Computed values

* Cd2HgZn3Se6 (P3m1): HSE06 density 5.814 g/cm³, average nearest-neighbor distance ⟨d$_{NN}$⟩ 2.528 Å, unit-cell parameter a 4.182 Å, cell length c 20.65 Å, mean bond length between the Se site and its 4 nearest neighbours 2.571 Å
* S (sulfur) (#63): HSE06+D3 V/N 25.8 Å^3/atom; vs expt.: S (Fddd): volume = 26.15 Å³/atom (293 K, diffraction)